| compound | space group | case | theory | remark | result | experiment |
|---|---|---|---|---|---|---|
| ordered Mg$_{0.25}$Zn$_{0.75}$O (010) surface | Amm2, #38 | 3.8 Å slab | DFT (LDA) | doubtful: the cell's symmetry or starting geometry may have kept it from a lower structure | mean nearest-neighbour (NN) spacing 1.885 angstrom; film thickness measured between the outermost atomic centers 2.693 angstrom; min. internuclear distance 1.841 angstrom | - |
| beta-germanium nitride (0001) surface | P6$_3$/m, #176 | 7.7 Å slab | DFT-r2SCAN | - | electron affinity (EA) 5.0 eV | - |
| IrWO$_5$ | Amm2, #38 | substitutional molybdenum impurity at the tungsten site, site fraction 1/4 | DFT-PBE | - | unit-cell edge length a 3.784 angstrom; unit cell dimension b 3.949 angstrom; cell parameter along the c axis 12.46 angstrom; mean distance between the dopant and its 6 nearest neighbours 1.954 angstrom; relative change in mean atomic volume -0.087 % | - |
| SnSi$_3$Ge$_2$C$_2$ | Cm, #8 | - | DFT-PBEsol | - | DOS within ~0.4 eV of E$_F$ 0.169 states/eV per atom | - |
| ordered In$_{0.5}$Al$_{0.5}$N (10$\bar{1}$0) surface | R$\bar{3}$m, #166 | 3.6 Å slab | DFT-PBE | - | surface formation energy 1.7 J/m² | - |
| ε-dititanium nitride (001) surface | P4$_2$/mnm, #136 | 7.5 Å slab | DFT (LDA) | - | DOS within ~0.2 eV of E$_F$ 0.969 states/eV per atom | - |
| ScInAlN$_3$ | P3m1, #156 | neutral aluminum-site vacancy, calculated in a cell of 24 atoms | DFT-PBEsol | - | mean outward NN displacement Δr around the defect 0.141 angstrom; maximum host-atom displacement 0.171 angstrom | - |
| Sc$_2$Ga$_4$YAlN$_8$ | I$\bar{4}$m2, #119 | - | PET-MAD-S 1.6 (machine-learned potential) | - | polycrystalline shear modulus in the Voigt-Reuss-Hill approximation 62.00 GPa; modulus of elasticity (Hill average) 164.7 GPa; Γ-point frequency of the computational cell's topmost phonon branch 703.0 cm-1; alloy formation enthalpy from the P$\bar{4}$2m parent compounds ScGa$_2$AlN$_4$ and ScGa$_2$YN$_4$ 33.59 meV atom⁻¹ | - |
| RuNiAl$_2$ | P4mm, #99 | - | DFT-PBEsol | - | DOS within ~0.4 eV of E$_F$ 0.466 states/eV per atom | - |
| L10 MnGa | - | neutral manganese-site vacancy, calculated in a cell of 32 atoms | DFT-PBEsol | - | mean outward NN displacement Δr around the defect -0.019 angstrom; maximum host-atom displacement 0.035 angstrom | - |
| Fe$_3$Ni | Cmmm, #65 | - | WC | - | net spin moment 1.9 μ_B/atom | - |
| AlGa7As4Sb4 | P3m1 | - | PET-MAD-S 1.6 (machine-learned potential) | - | shear sound speed (polycrystalline) 2.558 km/s; elastic-constant Debye temperature T$_D$ 285.6 K | - |
| Hf$_2$Zr$_3$AlN$_6$ | C2, #5 | - | SevenNet-0 (machine-learned potential) | - | volume per atom 12 Å³ per atom | - |
| ordered MoSe$_{0.5}$Te$_{1.5}$ | P3m1, #156 | neutral molybdenum-site vacancy (next to 3 Se and 3 Te), 24-atom host supercell, chemical potentials taken from the elemental phases | rev-vdW-DF2 | - | E$_{form}$ 3.6 eV | - |
| K$_2$GeAs$_2$ | Ibam, #72 | neutral germanium-site vacancy, 30-atom host supercell, chemical potentials taken from the elemental phases | PET-OMat-S (machine-learned potential) | - | E$_{form}$ 3.0 eV | - |
| Au$_2$CuSn$_3$ | P$\bar{3}$1m, #162 | - | revPBE+D3(BJ) | - | K$_0$ 91 GPa | - |
| vacancy-ordered double perovskite Cs2SnCl6 | Fm-3m | (111) surface, 6.0 Å film | DFT (LDA) | - | computed direct gap E$_g$,dir 2.802 eV | bulk Cs2SnCl6 (cubic vacancy-ordered perovskite, Fm-3m): optical gap 4.4 eV (powder, optical absorption) |
| Ge$_3$Si$_2$C | Imm2, #44 | - | PET-MAD-S 1.6 (machine-learned potential) | - | K$_0$ 98 GPa | - |
| lithium hydroxide | P4/nmm, #129 | substitutional lead impurity at the lithium site, doped at 1 in 8, biaxially strained by -1% in the (001) plane | DFT-PBE | doubtful: it includes the strain energy of another functional's geometry | substitution energy E$_{sub}$ 6.7 eV | - |
| AgCuIn4 | I422 | - | MACE-MPA-0 (machine-learned potential) | - | volume per atom 22 Å³ per atom | - |
| Sn$_2$GeTe$_5$Se | - | two-dimensional structure | HSE06+D3(BJ) | doubtful: this k-mesh is coarse for a metal | work function φ 5.2 eV | - |
| β-mercury sulfide (110) surface | F$\bar{4}$3m, #216 | 12.5 Å slab | DFT-PBEsol | - | E$_{vac}$ − E$_{VBM}$ 5.5 eV | HgS (phase not stated): ionisation energy 5.9 eV (photoelectric threshold) |
| RuRhAl$_2$ (110) surface | P4/mmm, #123 | 6.3 Å slab | DFT-PBEsol | - | mean nearest-neighbour (NN) spacing 2.548 angstrom; film thickness measured between the outermost atomic centers 4.202 angstrom; min. internuclear distance 2.525 angstrom | - |
| rock-salt titanium nitride (110) surface | Fm$\bar{3}$m, #225 | 7.4 Å slab | DFT-PBEsol | - | mean nearest-neighbour (NN) spacing 2.012 angstrom; film thickness measured between the outermost atomic centers 5.879 angstrom; min. internuclear distance 1.967 angstrom | - |
| HfTiMoN3 | Pm | - | MACE-MPA-0 (machine-learned potential) | - | K$_0$ 242 GPa | - |
| vanadium disulfide | P4$_2$/mnm, #136 | - | DFT-PBEsol | - | unit-cell edge length a 5.659 angstrom; cell parameter along the c axis 3.125 angstrom; ρ$_{calc}$ 3.818 g/cm^3; mean nearest-neighbour (NN) spacing 2.273 angstrom; min. internuclear distance 2.273 angstrom | - |
| Au$_2$Bi | Fd$\bar{3}$m, #227 | - | DFT-r2SCAN | - | DOS within ~0.4 eV of E$_F$ 0.245 states/eV per atom | - |
| TiAgAl$_2$ (110) surface | P4/mmm, #123 | 10.2 Å slab | DFT-PBE | doubtful: it includes the strain energy of another functional's geometry | surface formation energy 1.3 J/m² | - |
| BaSr2Ti3O9 | P-3m1 | - | DFT-r2SCAN | - | unit-cell edge length a 5.577 angstrom; cell parameter along the c axis 6.824 angstrom | - |
| rhombohedral Sb | R-3m | neutral B interstitial, 32-atom cell | DFT-PBE | - | DOS within ~0.4 eV of E$_F$ 0.342 states/eV per atom | - |
| ordered Hf$_{0.25}$Zr$_{0.75}$O$_2$ | I$\bar{4}$2m, #121 | neutral copper interstitial defect, calculated in a cell of 24 atoms | DFT-PBE | - | computed largest spacing between adjacent energy levels near the Fermi level 2.301 eV; computed highest occupied to lowest unoccupied eigenvalue gap 0.160 eV | - |
| FeB-type titanium monosilicide | Pnma, #62 | - | DFT-PBE | - | DOS within ~0.4 eV of E$_F$ 0.423 states/eV per atom | - |